NbO4Rh (I41md); r²SCAN; theoretical density: 6.42 g/cm³; cohesive energy of the solid: 5.94 eV per atom
Cs2Ag2ZrTe4 (C222); r²SCAN+rVV10; theoretical density: 5.52 g/cm³; formation energy ΔE_cp relative to the most competing phases: -42 meV/atom; cohesive energy of the solid: 3.59 eV per atom
braggite PdPt3S4; r²SCAN+rVV10; magnetic moment per atom: 0.00 μB/atom
vacancy-ordered double perovskite Rb2PdBr6 (Fm-3m); HSEsol; average volume per atom: 30.9 A^3/atom [measured: volume = 27.94 Å³/atom (diffraction)]
Na4CdS3 (Imm2); HSE; calculated direct band gap: 3.01 eV; theoretical density: 2.54 g/cm³
CuLiS (F-43m); r²SCAN; formation energy per atom: -0.84 eV per atom
Cl4KRe (P4/mmm); r²SCAN; average volume per atom: 31.8 A^3/atom
B1 CsI; GGA-PBE; theoretical density: 3.56 g/cm³; formation energy ΔE_cp relative to the most competing phases: -817 meV/atom; cohesive energy of the solid: 2.59 eV per atom [measured: CsI (Pm-3m): density = 4.525 g/cm³ (single crystal, 298 K); CsI (bcc, Pm-3m): cohesive energy = 2.67 eV per atom]